First-principles data

compound; symmetry; functional; volume per atom [Å3/atom]; experiment
Zr2MoTe2; I4/mmm, no. 139; optB86b-vdW; 23; -
LiCa2NiN2; P42/mnm, no. 136; r2SCAN meta-GGA; 15; -
La3InO6; Cmc21; HSE06 hybrid DFT; 16; -
Nb2H3; Fdd2; r2SCAN meta-GGA; 9; -
C7H10BN3; Cc; r2SCAN+D4; 10; -
Ag2PtO3; Cm, no. 8; r2SCANh; 14; -
SrSb3; C2/m, no. 12; r2SCAN meta-GGA; 33; -
AgAuZn2; Fm-3m; r2SCAN meta-GGA; 16; volume = 15.60 Å³/atom (diffraction)